La2ScAlO6 (space group C2/m), +1.5% biaxial strain in the (100) plane by r2SCAN -> cell volume per atom 12.3 Å^3/atom
Ta2Nb3VN6 (space group P3m1), P3m1 order with 10% unlike pairs by PBEsol -> cell volume per atom 10.3 Å^3/atom
Cd3ZnSe2Te2 (space group Cm) by PBE -> cell volume per atom 31.1 Å^3/atom
RhPt2Pd2Au3 (space group P2/m), -3% biaxial strain in the (001) plane by PET-OMat-S (machine-learned potential) -> cell volume per atom 15.7 Å^3/atom
r-boron nitride (space group R3m) by r²SCAN+rVV10 -> cell volume per atom 8.8 Å^3/atom [measured: BN (F-43m): volume 5.91 Å³/atom (diffraction)]
Cd3ZnSe4 (space group Pm), at 8 GPa by r2SCAN -> cell volume per atom 24.2 Å^3/atom
GeSi4C5 (space group R3m), at 6 GPa by GFN1-xTB (tight binding) -> cell volume per atom 11.2 Å^3/atom
Mg2AgLi (space group Fm-3m), at 8 GPa by LDA -> cell volume per atom 15.3 Å^3/atom
BiTeF (space group P63mc) by LDA -> cell volume per atom 25.4 Å^3/atom
K2ZrWO6 (space group P4/mmm) by PET-OMat-S (machine-learned potential) -> cell volume per atom 13.8 Å^3/atom
Mo4Se5S3 (space group Cm), -0.5% uniaxial strain along [010] by PET-MAD-S 1.6+D3(BJ) (machine-learned potential) -> cell volume per atom 19.6 Å^3/atom
CsKCl2 (space group R-3m), at 2 GPa by PBEsol -> cell volume per atom 32.2 Å^3/atom
zinc-blende CdS (space group F-43m) by Stillinger-Weber (force field) -> cell volume per atom 24.8 Å^3/atom [measured: volume 24.81 Å³/atom (diffraction)]
bcc molybdenum, at 6 GPa by LAK -> cell volume per atom 16.0 Å^3/atom [measured: Mo (Im-3m) at ambient pressure: volume 15.57 Å³/atom (diffraction)]
La2WO6 (space group I-42m), +1% biaxial strain in the (001) plane by PBE -> cell volume per atom 17.0 Å^3/atom [measured: unstrained La2WO6 (Pmn21): volume 15.04 Å³/atom (298 K, diffraction)]
Ga5Al3As4Sb4 (space group Cm), -1% uniaxial strain along [100] by SevenNet-l3i5 (machine-learned potential) -> cell volume per atom 26.6 Å^3/atom
indium mononitride (space group P-6m2) by PBE+D3(BJ) -> cell volume per atom 15.8 Å^3/atom [measured: InN (P63mc): volume 15.39 Å³/atom (diffraction)]
Nb (space group Im-3m) by PBE -> cell volume per atom 18.3 Å^3/atom [measured: volume 18.07 Å³/atom (diffraction)]
In6PAs5 (space group P3m1) by PBE -> cell volume per atom 29.1 Å^3/atom
Cr3ReSi4 (space group R3) by MACE-MPA-0 (machine-learned potential) -> cell volume per atom 13.0 Å^3/atom
BAs (space group P-6m2) by r²SCAN+rVV10 -> cell volume per atom 18.6 Å^3/atom [measured: BAs (F-43m): volume 13.63 Å³/atom (diffraction)]
AsGaSe2Te (space group R3m) by r²SCAN+rVV10 -> cell volume per atom 24.4 Å^3/atom
SiGe3C4 (space group P-43m), -3% biaxial strain in the (111) plane by LDA -> cell volume per atom 10.8 Å^3/atom
antifluorite disodium selenide by LDA -> cell volume per atom 24.6 Å^3/atom [measured: volume 26.31 Å³/atom (diffraction)]